Calculated properties

With rVV10, we obtain for rock-salt rubidium chloride (Fm-3m) a mean atomic volume of 35.1 Å3/atom. Measurements on it find a volume of 35.63 Å³/atom (diffraction).
With DD-r²SCANH with spin-orbit coupling, we obtain for Pb3(B3O7)(NO3) (Pnma) (on the r2SCAN structure) a computed energy band gap of 5.56 eV.
Calculations on α-Ti (P63/mmc) with LDA yield a G_iso of 43.8 GPa, a polycrystalline Young's modulus E of 118 GPa, an isotropic Poisson's ratio of 0.345, a C11 of 189 GPa, a C12 of 94.4 GPa and a C13 of 92.8 GPa. Experimentally, Ti (P63/mmc) has a shear modulus of 44.8 GPa (polycrystal, annealed), a Young's modulus of 106 GPa (hcp), a Poisson's ratio of 0.32 (α hcp), a C11 of 162 GPa (hcp, single crystal), a C12 of 92 GPa (hcp, single crystal, 298 K) and a C13 of 69 GPa (hcp).
With r²SCAN+rVV10 with independent particles and r²SCAN+rVV10's gap, we obtain for gamma-copper monoiodide (F-43m) (on the r2SCAN+rVV10 structure) an ion-clamped dielectric constant of 6.10. In the lab, it shows an electronic permittivity of 5.5 (optical dielectric constant).
With PBE+D3, we obtain for CaMn2O4 marokite an a-axis length of 3.185 angstrom, a unit-cell parameter b of 9.918 angstrom and a c lattice constant of 9.666 angstrom. Measurements on it find a = 3.127, b = 9.899, c = 9.627 Å (2 K, diffraction, on the paper's own axes).
With PBE, we obtain for Heusler Ni2HfAl (Fm-3m) an a-axis length of 6.095 angstrom. When it is measured, a = 6.08 Å.
With vdW-DF-cx, we obtain for fayalite (iron(II) orthosilicate) (remark: in its own antiferromagnetic order) a net magnetization of 0.00 μB per atom.
With r2SCAN, we obtain for wolframite-type manganese(II) molybdate a spin magnetic moment of Mn of 3.96 Bohr magnetons.
Calculations on Heusler Fe2VSn with RPBE yield a mean atomic volume of 14.0 Å3/atom. In the lab, it shows a volume of 13.23 Å³/atom (diffraction).
Calculations on La3LuSe6 (Pnnm) with vdW-DF-cx yield a mean atomic volume of 26.4 Å3/atom. Experimentally, La3LuSe6 (Pnnm) has a volume of 26.68 Å³/atom (193 K, diffraction).
Calculations on BaMnF4 (barium manganese tetrafluoride) (Cmc2_1) with revPBE+D3 (remark: in its own antiferromagnetic order) yield a net magnetization of 0.00 μB per atom.
With optB86b-vdW, we obtain for WOF4 (tungsten(VI) oxytetrafluoride) (P-1) an a-axis length of 5.067 angstrom, a unit-cell parameter b of 8.641 angstrom, a c lattice constant of 8.669 angstrom, a unit cell angle ∠(b, c) of 112.50 degrees, a ∠(a, c) of 93.76 degrees and an angle between the a and b axes of 93.92 degrees.
Calculations on InPS4 (I-4) with PBEsol yield an a-axis length of 5.657 angstrom and a c lattice constant of 8.957 angstrom. Measurements on InPS4 (I-4) find a = 5.623 Å (tetragonal).
With r²SCAN0, we obtain for stannite-type copper cadmium tin selenide a computed energy band gap of 1.58 eV. In the lab, it shows a band gap of 0.96 eV (tetragonal).
With HSE06+D3, we obtain for strontium hexaferrite (SrM) (remark: D3 may have made this false) an a-axis length of 5.852 angstrom and a c lattice constant of 22.870 angstrom. In experiments on it, a = 5.87, c = 23.08 Å.
With HSE06, we obtain for rock-salt vanadium(III) nitride (remark: in its own antiferromagnetic order) a net magnetization of 0.00 μB per atom.